{"compound": "Ga2NAs", "space_group": "R3m", "method": "DFT-PBEsol", "DOS within ~0.2 eV of E_F [states/eV per atom]": 0.140}
{"compound": "ZnSiN2", "space_group": "P-6m2", "method": "MACE-MPA-0 (machine-learned potential)", "lowest zone-center optical phonon frequency (negative if imaginary) [cm⁻¹]": -444.5}
{"compound": "CoTiLa2O6", "space_group": "Fm-3m", "expt.": "CoTiLa2O6 (P21/c): ordered moment = 2.88 μB (for Co, 1.5 K, neutron powder diffraction)", "method": "DFT-PBEsol", "DOS within ~0.2 eV of E_F [states/eV per atom]": 0.223, "spin polarization near the Fermi level [%]": 98.13, "largest local spin magnetic moment μ_spin [μB]": 0.880}
{"compound": "GeSb2S2Te2", "space_group": "R3m", "method": "rev-vdW-DF2", "unit-cell parameter a [Å]": 4.065, "c [Å]": 38.53, "density [g/cm³]": 5.740, "mean nearest-neighbor separation [Å]": 2.819, "smallest first-neighbour distance of sulfur [Å]": 2.593, "distance from sulfur to the furthest atom in its first coordination sphere [Å]": 2.700}
{"compound": "rutile ZnF2", "expt.": "a = 4.72, c = 3.14 Å (rutile), density = 4.95 g/cm³ (tetragonal)", "method": "DFT-PBE", "unit-cell parameter a [Å]": 4.801, "c [Å]": 3.175, "density [g/cm³]": 4.691, "mean nearest-neighbor separation [Å]": 2.067}
{"compound": "Ni2AgSn", "space_group": "Fm-3m", "method": "DFT-PBE", "remark": "without LO-TO splitting", "highest phonon wavenumber at q = 0 (without LO–TO splitting) [cm⁻¹]": 194}
{"compound": "CuO", "space_group": "P42/mmc", "system": "+2% uniaxial strain along [110]", "expt.": "unstrained CuO (monoclinic (tenorite), C2/c): highest zone-centre phonon = 625 cm⁻¹ (powder, 300 K, Raman spectroscopy)", "method": "PET-MAD-S 1.6 (machine-learned potential)", "remark": "without LO-TO splitting", "highest phonon wavenumber at q = 0 (without LO–TO splitting) [cm⁻¹]": 544}
{"compound": "AlScN2", "space_group": "P3m1", "method": "PET-OMAD-S (machine-learned potential)", "V/N [Å³ per atom]": 12.2}
{"compound": "TiGeSi", "space_group": "Fdd2", "system": "(001) plane strained biaxially by -1.6%", "method": "PET-OMat-S (machine-learned potential)", "V/N [Å³ per atom]": 14.8}
{"compound": "Nb4CN3", "space_group": "Pm-3m", "method": "PET-OMat-S (machine-learned potential)", "lowest zone-center optical phonon frequency (negative if imaginary) [cm⁻¹]": -239.7}
{"compound": "8H-ZnS", "system": "(0001) plane strained biaxially by +0.8%", "expt.": "unstrained ZnS (8-layer polytype, P63mc): volume = 19.71 Å³/atom (diffraction)", "method": "PET-OMAD-S (machine-learned potential)", "V/N [Å³ per atom]": 19.4}
{"compound": "Ge3Si3N8", "space_group": "P-6", "system": "(0001) plane strained biaxially by -1%", "method": "DFT-PBE", "lowest zone-center optical phonon frequency (negative if imaginary) [cm⁻¹]": 133.6}
{"compound": "half-Heusler NiHfSi", "system": "under uniaxial strain of +1.5% in the [001] direction", "method": "optB86b-vdW", "remark": "without LO-TO splitting", "highest phonon wavenumber at q = 0 (without LO–TO splitting) [cm⁻¹]": 307}
{"compound": "Al3InN4", "space_group": "P3m1", "method": "DFT-PBEsol", "static dielectric constant κ": 9.8}
{"compound": "Sn2Si3Ge5", "space_group": "C2", "method": "GFN1-xTB (tight binding)", "remark": "without LO-TO splitting", "highest phonon wavenumber at q = 0 (without LO–TO splitting) [cm⁻¹]": 350}
{"compound": "Pb2Ti2P3Cl3", "space_group": "P-6m2", "system": "at 1 GPa", "method": "DFT-PBE", "unit-cell parameter a [Å]": 6.308, "c [Å]": 6.046, "density [g/cm³]": 5.655, "mean nearest-neighbor separation [Å]": 2.634, "smallest first-neighbour distance of lead [Å]": 3.154, "distance from lead to the furthest atom in its first coordination sphere [Å]": 3.868}